We ran HSE06 on TlIn2GaTe4 [I222] and found that its calculated band gap is 0.71 eV. We ran HSE06 on TlInS2 [R-3m] and found that its calculated band gap is 1.29 eV. In experiments on TlInS2 (layered, C2/c), the band gap is 2.28 eV (fundamental absorption edge). We ran HSE06 on chalcopyrite CdSnP2 and found that its calculated band gap is 1.14 eV. In the lab, it shows a band gap of 1.23 eV (77 K, direct, A transition, photoluminescence). When Sc2Ge2O7 [P21/c] is calculated with DD-RSH-CAM with spin-orbit coupling, the calculated band gap is 7.73 eV. We ran evGW0 on BaZr(BO3)2 [R-3c] and found that its calculated band gap is 7.53 eV. We ran r2SCAN+rVV10 on alpha-YSF [P4/nmm] and found that its calculated band gap is 1.72 eV. We ran HSE06 on Ag2GeO3 [P212121] and found that its calculated band gap is 1.29 eV. Measurements on Ag2GeO3 (phase not stated) find a band gap of 1.8 eV. When Ca2Pt3O8 [R-3m] is calculated with DD-RSH-CAM with spin-orbit coupling, the calculated band gap is 4.22 eV. When Sc2TeO6 [P321] is calculated with DD-RSH-CAM with spin-orbit coupling, the calculated band gap is 6.62 eV. We ran r²SCAN on Fe [Im-3m] (spin-paired calculation) and found that its calculated band gap is 0.00 eV. In the lab, Fe (Im-3m) shows a band gap of 0 eV (a metal, no gap). When BaY2F8 [C2/m] is calculated with evGW0, the calculated band gap is 12.09 eV. We ran r²SCAN on fcc Co and found that its calculated band gap is 0.00 eV. Experiment gives it a band gap of 0 eV (A1, metallic, no gap). When Ba2Ga3Ge [P-6m2] is calculated with r²SCAN, the calculated band gap is 0.00 eV. We ran GW (G0W0@r2SCAN) on orthorhombic CaBi2Ta2O9 (start: r²SCAN) and found that its calculated band gap is 4.71 eV. We ran r²SCAN on Y3Zr2N4 [P-3m1] and found that its calculated band gap is 0.00 eV. We ran r²SCAN on Y2Ge2O7 [P21/c] and found that its calculated band gap is 4.68 eV.